DFT results

Calculations on Ge9Si (space group R3m) with PET-OMAD-S (machine-learned potential) yield a VRH shear modulus G of 40.85 GPa, a Hill-averaged Young's modulus of 101.8 GPa, an elastic stiffness c11 of 127.3 GPa, an elastic stiffness c12 of 40.21 GPa, an elastic stiffness c13 of 32.54 GPa and an elastic stiffness c33 of 134.9 GPa.
With LDA+U, we obtain for cassiterite (SnO2) a VRH shear modulus G of 74.71 GPa, a Hill-averaged Young's modulus of 198.0 GPa, an elastic stiffness c11 of 209.3 GPa, an elastic stiffness c12 of 172.7 GPa and an elastic stiffness c13 of 144.8 GPa. Measurements on SnO2 (P42/mnm) find a shear modulus of 101.67 GPa (rutile, 298 K, Hill average from single-crystal constants, ultrasonic pulse), a Young's modulus of 263 GPa (298 K), a C11 of 262 GPa (single crystal, ultrasonic pulse superposition), a C12 of 177.2 GPa (single crystal) and a C13 of 155.5 GPa (cassiterite (rutile structure), 298 K).
Calculations on Pb3Ge2Si (space group P3m1) with MACE-MPA-0 (machine-learned potential) yield a VRH shear modulus G of 13.73 GPa, a Hill-averaged Young's modulus of 36.75 GPa, an elastic stiffness c11 of 59.19 GPa, an elastic stiffness c12 of 29.22 GPa, an elastic stiffness c13 of 25.37 GPa and an elastic stiffness c33 of 61.68 GPa.
With PET-OMat-S (machine-learned potential), we obtain for CrTeO6 (space group P4mm) a VRH shear modulus G of 42.85 GPa, a Hill-averaged Young's modulus of 115.0 GPa, an elastic stiffness c11 of 249.3 GPa, an elastic stiffness c12 of 129.7 GPa, an elastic stiffness c13 of 28.52 GPa and an elastic stiffness c33 of 239.1 GPa.
With SevenNet-0 (machine-learned potential), we obtain for PbLu3S4 (space group Pm-3m) a VRH shear modulus G of 15.92 GPa, a Hill-averaged Young's modulus of 44.41 GPa, an elastic stiffness c11 of 148.9 GPa, an elastic stiffness c12 of 31.45 GPa, an elastic stiffness c44 of 3.80 GPa and a Poisson's ratio from the Hill-averaged bulk and shear moduli of 0.395.
With rigid-ion Morse (force field), we obtain for Ca2SiO4 (space group P21/c) a VRH shear modulus G of 25.90 GPa, a Hill-averaged Young's modulus of 70.09 GPa, a Poisson's ratio from the Hill-averaged bulk and shear moduli of 0.353, a polycrystalline P-wave velocity of 6.195 km s⁻¹, a polycrystalline transverse sound velocity of 2.953 km s⁻¹ and a θD from elastic constants of 412.7 K. In the lab, Ca2SiO4 (phase not stated) shows a Young's modulus of 140 GPa.
With DFT (PBEsol), we obtain for Ga2AlP3 (space group Imm2) a VRH shear modulus G of 50.42 GPa and a Hill-averaged Young's modulus of 126.4 GPa.
With PET-OMat-S (machine-learned potential), we obtain for wurtzite SiGe (space group P63mc) a VRH shear modulus G of 51.93 GPa, a Hill-averaged Young's modulus of 125.4 GPa and a structural energy difference relative to the R3 form of 4.90 meV per atom.